DFT results

Q: What does r2SCAN+rVV10 give for Cl substituting for F in rutile NiF2 [P42/mnm] (1 in 16)?
A: The substitutional energy is 2.48 eV.

Q: What does HSE06+D3(BJ) give for Bi substituting for S in 1T-PtS2 [P-3m1] (1 in 18) (remark: doubtful)?
A: The net spin magnetisation per cell is 0.000 μ_B and the maximum local spin moment is 0.000 μ_B.

Task: estimate the HSE06 result for ScAsSe (001) [Pnma] (slab thickness = 9.0 Å).
Answer: calculated direct gap E_g,dir 0.798 eV

Q: What does PBEsol give for rock-salt AlN?
A: The bulk modulus B_0 is 264 GPa.
In experiments on it, the bulk modulus is 295 GPa (powder, diamond anvil cell equation of state).

Task: estimate the r2SCAN+SOC result for Co₅Ti [Cmmm] (remark: doubtful).
Answer: magnetic moment 1.14 μ_B/atom

Task: estimate the r2SCAN result for a film with its surfaces parallel to the (100) planes of In₅Ti₂ (~10 Å thick, outermost In replaced by Cd).
Answer: spin polarization near the Fermi level 17.18 % and maximum local spin moment 1.255 μ_B

Task: estimate the r2SCAN result for the point defect Ga_Cd (site 2 of 4) in Zn₂Cd₄S₃Te₃ [P3m1] (sublattice concentration 1/12).
Answer: unit-cell parameter a 4.293 Å, lattice constant c 20.97 Å, doped-site bond distance d_avg, averaged over the 4 nearest neighbours 2.582 Å and atomic volume change ΔΩ/Ω_0 -0.217 %

Q: What does r2SCAN give for the point defect In_Mg[0] in InHfMg₂ [P4/mmm] (32 atoms per supercell)?
A: The mean radial displacement of the defect's first coordination shell (positive outward) is 0.007 Å and the maximum change in position of a host atom is 0.064 Å.